According to optB88-vdW, ordered Cd0.5Zn0.5Se (#156) has a volume of 27.0 Å³/atom.
At the GGA-PBEsol level, PbHfO3 (Pm-3m) (on the lattice of PbRuO3) shows a mean distance to the nearest neighbour of 2.127 Å and a mean distance from the Hf site to its 6 nearest neighbours of 1.965 Å.
According to rSCAN, CuAsSe2 (P-4m2) has a density of states within about 0.2 eV of the Fermi level of 0.342 states/eV per atom and a mean Fermi velocity of 4.355 10⁵ m/s.
At the GGA-PBEsol level, Sn2ZrPbO6 (Fm-3m) shows a volume of 14.4 Å³/atom.
According to r²SCAN, Al2Ta5C3 (#166) has a volume of 13.7 Å³/atom.
According to GGA-PBE, Ti2HfMoSi4 (Pmm2) (at 2 GPa) has a lattice constant a of 3.585 Å, a density of 6.558 g/cm³, a mean distance to the nearest neighbour of 2.585 Å and a change in volume of -1.890 %.
At the GGA-PBEsol level, Fe2NaS4 (#10) (remark: doubtful: it includes the strain energy of another functional's geometry) shows a formation energy of -0.73 eV/atom.
According to r²SCAN, Sr2RuNbO6 (P4/mmm) (remark: doubtful: it includes the strain energy of another functional's geometry) has a formation energy of -2.63 eV/atom.
At the MACE-MPA-0+D3(BJ) (machine-learned potential) level, Lu2MgO4 (#139) (at p = 4.5 GPa) shows a lowest optical phonon at the zone centre (negative if imaginary) of -105.9 cm⁻¹.
According to GGA-PBEsol, Zr2TiPb3O9 (#65) (at p = 12 GPa) has a calculated band gap of 2.48 eV.
At the revPBE level, calcite-type aluminium orthoborate (under biaxial strain of +3% in the (0001) plane) shows a calculated smallest direct gap of 5.893 eV.
Experimentally, unstrained Cs2O (R-3m) has a smallest direct gap of 2.2 eV (powder, 4.2 K, optical absorption). According to HSE06, anti-CdCl2-type cesium monoxide (#166) (under biaxial strain of +1% in the (0001) plane) has a calculated smallest direct gap of 2.528 eV.
According to GGA-PBEsol, MgZnO2 (P4/mmm) (+1.5% biaxial strain in the (001) plane) has a lattice constant a of 3.049 Å, a lattice constant c of 4.186 Å, a density of 5.193 g/cm³, a mean distance to the nearest neighbour of 2.093 Å, a shortest distance from Mg to its first shell of neighbours of 2.093 Å and a longest distance from Mg to its first shell of neighbours of 2.156 Å.
According to r2SCAN+rVV10, TaW2Mo (C2/m) (C2/m order with 67% unlike pairs) (remark: doubtful: it includes the strain energy of another functional's geometry) has an energy relative to the C2/m order with 44% unlike pairs of -9.725 meV/atom.
In the lab, InN (P63mc) shows a band gap of 0.7 eV (photoluminescence). At the HSE06 level, rocksalt indium mononitride shows a calculated smallest direct gap of 1.827 eV.
According to PET-OMat-S (machine-learned potential), B2 MnNi (#221) (under biaxial strain of -2% in the (001) plane) (remark: without LO-TO splitting) has a highest zone-center phonon frequency of 249 cm-1.
In the lab, CaCl2 (Pnnm) shows a band gap of 10.5 eV (single crystal, XPS and quantum yield). At the GW (G0W0@PBE) level, orthorhombic calcium dichloride (#58) shows a calculated smallest direct gap of 8.213 eV.
According to RPBE, ordered Hf0.5Zr0.5N (#187) (remark: doubtful: it includes the strain energy of another functional's geometry) has a formation energy of -1.49 eV/atom.
According to PET-MAD-S 1.6 (machine-learned potential), TiNbCN (R3m) has a volume of 10.5 Å³/atom.
In experiments on unstrained BAs (F-43m), the volume is 13.63 Å³/atom (diffraction). According to rev-vdW-DF2, BAs (P63/mmc) (-1.5% biaxial strain in the (0001) plane) has a volume of 17.7 Å³/atom.
According to GGA-PBEsol, Al3CuNi (#107) has a calculated band gap of 0.00 eV.
According to GGA-PBE, L10 FeNi (#123) (remark: doubtful) has a mean Fermi velocity of 4.591 10⁵ m/s.
At the PET-MAD-S 1.6 (machine-learned potential) level, BiKNa2F6 (#225) shows a formation energy of -2.55 eV/atom.
According to GGA-PBE, WHfO5 (#31) (-2.4% uniaxial deformation along [100]) has a longest distance from W to its first shell of neighbours of 2.174 Å and a mean transverse strain of 0.716 %.